PBEsol run on triclinic VTaO5 [#2] finished: a = 4.763 Å, length of lattice vector b = 5.396 Å, unit-cell parameter c = 6.541 Å, mass density = 6.712 g/cc, mean distance to the closest neighbouring atom = 1.794 Å
r2SCAN run on AgCs2SbCl6 double perovskite finished: a = 10.69 Å, mass density = 3.846 g/cc, mean distance to the closest neighbouring atom = 2.881 Å [observed: a = 10.701 Å (powder X-ray diffraction)]
HSE06 run on tetragonal GaPt2Zr2Sb [#122], at p = 4 GPa finished: a = 6.221 Å, unit-cell parameter c = 12.42 Å, mass density = 10.56 g/cc, mean distance to the closest neighbouring atom = 2.658 Å, shortest Ga nearest-neighbour distance = 2.679 Å, maximum first-shell bond length around gallium = 2.679 Å
r2SCAN run on rhombohedral Al3GaZn2O8 [#166], ε_biax = +2.4% in the (0001) plane finished: a = 5.874 Å, unit-cell parameter c = 14.02 Å, mass density = 4.869 g/cc, mean distance to the closest neighbouring atom = 1.944 Å, shortest Zn nearest-neighbour distance = 1.967 Å, maximum first-shell bond length around zinc = 1.985 Å
r2SCAN run on monoclinic Fr6H2BrCl3 [#8], ε_biax = +1.5% in the (100) plane finished: a = 25.59 Å, length of lattice vector b = 5.016 Å, unit-cell parameter c = 8.693 Å, mass density = 4.829 g/cc, mean distance to the closest neighbouring atom = 3.468 Å, shortest Cl nearest-neighbour distance = 3.557 Å
r2SCAN run on triclinic CrMo4 [#2] finished: a = 3.104 Å, length of lattice vector b = 5.128 Å, unit-cell parameter c = 5.131 Å, mass density = 9.746 g/cc, mean distance to the closest neighbouring atom = 2.658 Å, average nearest-neighbor distance around Cr (CN = 8) = 2.660 Å
r2SCAN run on monoclinic La3N2Se [#12] finished: a = 6.683 Å, length of lattice vector b = 3.855 Å, unit-cell parameter c = 10.01 Å, mass density = 6.742 g/cc, mean distance to the closest neighbouring atom = 2.686 Å, average nearest-neighbor distance around Se (CN = 6) = 3.069 Å
r2SCAN run on orthorhombic PtSrAs [#43] finished: a = 6.097 Å, length of lattice vector b = 6.098 Å, unit-cell parameter c = 14.96 Å, mass density = 8.540 g/cc, mean distance to the closest neighbouring atom = 2.748 Å, average nearest-neighbor distance around Pt (CN = 3) = 2.492 Å
r2SCAN run on tetragonal ZnRu3V2 [#123] finished: a = 2.992 Å, unit-cell parameter c = 8.959 Å, mass density = 9.743 g/cc, mean distance to the closest neighbouring atom = 2.543 Å
r2SCAN run on orthorhombic Al4NAs3 [#38], ε_biax = +3% in the (010) plane finished: a = 3.897 Å, length of lattice vector b = 7.488 Å, unit-cell parameter c = 10.98 Å, mass density = 3.593 g/cc, mean distance to the closest neighbouring atom = 2.209 Å, shortest As nearest-neighbour distance = 2.366 Å
r2SCAN run on tetragonal NbTi3CN3 [#99] finished: a = 3.045 Å, unit-cell parameter c = 8.610 Å, mass density = 6.043 g/cc, mean distance to the closest neighbouring atom = 2.114 Å
r2SCAN run on Ba2N2F [C2/c] finished: a = 13.91 Å, length of lattice vector b = 4.180 Å, unit-cell parameter c = 7.036 Å, mass density = 5.391 g/cc, mean distance to the closest neighbouring atom = 2.085 Å, ∠(a, c) of the conventional cell = 104.3 degrees
r2SCAN run on Cu3AsSe3S [R3m], at 1 GPa finished: a = 7.745 Å, unit-cell parameter c = 9.388 Å, mass density = 5.461 g/cc, mean distance to the closest neighbouring atom = 2.307 Å, shortest Cu nearest-neighbour distance = 2.242 Å, maximum first-shell bond length around copper = 2.381 Å
r2SCAN run on monoclinic GaInSTe2 [#9] finished: a = 12.62 Å, length of lattice vector b = 7.225 Å, unit-cell parameter c = 8.168 Å, mass density = 4.906 g/cc, mean distance to the closest neighbouring atom = 2.436 Å, ∠(a, c) of the conventional cell = 120.9 degrees
HSE06 run on Ba2Zn3CdO6 [C2] finished: a = 5.637 Å, length of lattice vector b = 10.81 Å, unit-cell parameter c = 5.656 Å, mass density = 6.699 g/cc, mean distance to the closest neighbouring atom = 2.146 Å, ∠(a, c) of the conventional cell = 102.4 degrees
r2SCAN run on orthorhombic Cd2BaO3 [#71] finished: a = 3.585 Å, length of lattice vector b = 4.602 Å, unit-cell parameter c = 11.66 Å, mass density = 7.079 g/cc, mean distance to the closest neighbouring atom = 2.332 Å, average nearest-neighbor distance around Cd (CN = 5) = 2.273 Å
HSE06 run on chalcopyrite MgGeAs2, at p = 3 GPa finished: a = 5.892 Å, unit-cell parameter c = 10.88 Å, mass density = 4.338 g/cc, mean distance to the closest neighbouring atom = 2.448 Å, shortest Mg nearest-neighbour distance = 2.576 Å, maximum first-shell bond length around magnesium = 2.576 Å
r2SCAN run on tetragonal InV2 [#139] finished: a = 3.184 Å, unit-cell parameter c = 9.394 Å, mass density = 7.557 g/cc, mean distance to the closest neighbouring atom = 2.626 Å, shortest In nearest-neighbour distance = 2.887 Å, maximum first-shell bond length around indium = 3.184 Å
r2SCAN run on orthorhombic Ta3N5 [#63], ε_biax = +1.5% in the (010) plane finished: a = 3.930 Å, length of lattice vector b = 10.14 Å, unit-cell parameter c = 10.45 Å, mass density = 9.777 g/cc, mean distance to the closest neighbouring atom = 2.001 Å, shortest N nearest-neighbour distance = 1.943 Å [observed: Ta3N5 (Cmcm): a = 3.886, b = 10.212, c = 10.262 Å (diffraction, on the paper's own axes); unstrained Ta3N5 (Cmcm): density = 9.85 g/cm³]
r2SCAN run on monoclinic Ba2N2H [#15], ε_biax = +1% in the (001) plane finished: a = 14.32 Å, length of lattice vector b = 4.293 Å, unit-cell parameter c = 7.041 Å, mass density = 4.788 g/cc, mean distance to the closest neighbouring atom = 2.124 Å, shortest N nearest-neighbour distance = 1.280 Å
r2SCAN run on trigonal Zr2TaSiC4 [#156], at p = 4.5 GPa finished: a = 3.472 Å, unit-cell parameter c = 10.68 Å, mass density = 6.546 g/cc, mean distance to the closest neighbouring atom = 2.001 Å, Zr-site bond length averaged over the 4 nearest neighbours = 2.154 Å
r2SCAN run on tetragonal Ru2LaGeP [#107], ε_biax = -1% in the (001) plane finished: a = 4.136 Å, unit-cell parameter c = 10.39 Å, mass density = 8.306 g/cc, mean distance to the closest neighbouring atom = 2.522 Å, shortest Ge nearest-neighbour distance = 2.442 Å, maximum first-shell bond length around germanium = 2.863 Å
r2SCAN run on ScZrNi2 [Amm2] finished: a = 4.177 Å, length of lattice vector b = 3.306 Å, unit-cell parameter c = 9.494 Å, mass density = 6.424 g/cc, mean distance to the closest neighbouring atom = 2.617 Å
r2SCAN run on B19 AuTi [#51] finished: a = 4.607 Å, length of lattice vector b = 2.961 Å, unit-cell parameter c = 4.941 Å, mass density = 12.06 g/cc, mean distance to the closest neighbouring atom = 2.831 Å, shortest Ti nearest-neighbour distance = 2.831 Å [observed: a = 4.6, b = 2.93, c = 4.85 Å (powder, X-ray diffraction, on the paper's own axes)]
HSE06 run on rhombohedral ordered Mg0.25Zn0.75Se [#160] finished: a = 4.072 Å, unit-cell parameter c = 40.02 Å, mass density = 4.651 g/cc, mean distance to the closest neighbouring atom = 2.478 Å
r2SCAN run on Si finished: a = 5.444 Å, mass density = 2.312 g/cc, mean distance to the closest neighbouring atom = 2.357 Å, average nearest-neighbor distance around Si (CN = 4) = 2.357 Å [observed: a = 5.42 Å (diamond, 290 K), density = 2328 kg/m³ (diamond, 298 K)]
HSE06 run on tetragonal ordered Sc0.75In0.25N [#139] finished: a = 4.526 Å, unit-cell parameter c = 9.076 Å, mass density = 5.462 g/cc, mean distance to the closest neighbouring atom = 2.236 Å
r2SCAN run on tetragonal AlTlLi2Se4 [#82], ε_biax = -3% in the (001) plane finished: a = 5.769 Å, unit-cell parameter c = 11.81 Å, mass density = 4.741 g/cc, mean distance to the closest neighbouring atom = 2.456 Å, shortest Li nearest-neighbour distance = 2.505 Å, maximum first-shell bond length around lithium = 2.525 Å
r2SCAN+D3(BJ) run on monoclinic ThOI2 [#8] finished: a = 6.987 Å, length of lattice vector b = 4.034 Å, unit-cell parameter c = 8.539 Å, mass density = 7.197 g/cc, mean distance to the closest neighbouring atom = 2.826 Å, average nearest-neighbor distance around Th (CN = 3) = 2.329 Å
r2SCAN run on rhombohedral CoNiO2 [#166], ε_biax = +2.4% in the (0001) plane finished: a = 2.857 Å, unit-cell parameter c = 16.56 Å, mass density = 6.365 g/cc, mean distance to the closest neighbouring atom = 1.830 Å, shortest O nearest-neighbour distance = 1.805 Å, maximum first-shell bond length around oxygen = 1.906 Å
r2SCAN run on ScAgAl [Amm2] finished: a = 3.203 Å, length of lattice vector b = 4.512 Å, unit-cell parameter c = 7.804 Å, mass density = 5.294 g/cc, mean distance to the closest neighbouring atom = 2.752 Å, average nearest-neighbor distance around Al (CN = 3) = 2.603 Å
r2SCAN run on monoclinic LaCN2Cl [#11] finished: a = 5.338 Å, length of lattice vector b = 4.035 Å, unit-cell parameter c = 7.588 Å, mass density = 4.429 g/cc, mean distance to the closest neighbouring atom = 1.855 Å, ∠(a, c) of the conventional cell = 100.4 degrees [observed: a = 5.33, b = 4.03, c = 7.545 Å (single crystal, 293 K, single-crystal X-ray diffraction, on the paper's own axes)]